Ti2MoNi [Fm-3m]
functional: PBEsol
intrinsic resistivity at 300 K: 11.7 micro-ohm cm

Ti4RuAlC2 [P-6m2]
functional: PBEsol
intrinsic resistivity at 300 K: 59.3 micro-ohm cm

Ti2CuAl [Pmmm, #47]
functional: PBEsol
intrinsic resistivity at 300 K: 24.6 micro-ohm cm

Hf2V2N3 [Imm2, #44]
functional: r²SCAN
intrinsic resistivity at 300 K: 107.2 micro-ohm cm

ordered Hf0.25Zr0.75 [Pmm2, #25]
functional: PBEsol
intrinsic resistivity at 300 K: 49.2 micro-ohm cm

Cu2Al7 [P-31m, #162]
functional: r²SCAN
remark: doubtful
intrinsic resistivity at 300 K: 5.3 micro-ohm cm

Y3AgZn2 [P4/mmm]
functional: r²SCAN
intrinsic resistivity at 300 K: 47.0 micro-ohm cm

TaMoRh6 [P-6m2]
functional: r²SCAN
intrinsic resistivity at 300 K: 14.6 micro-ohm cm

Ti2TaPd [P4/mmm, #123]
functional: PBEsol
intrinsic resistivity at 300 K: 19.5 micro-ohm cm

TiAl [P2_1/m, #11]
functional: r²SCAN
intrinsic resistivity at 300 K: 29.7 micro-ohm cm
experiment: TiAl (P4/mmm): resistivity = 31 μΩ cm (295 K)

Zr3AuZn2 [P4mm, #99]
functional: PBEsol
intrinsic resistivity at 300 K: 52.0 micro-ohm cm

Zr2LiS4 [P2/m]
functional: PBEsol
intrinsic resistivity at 300 K: 62.2 micro-ohm cm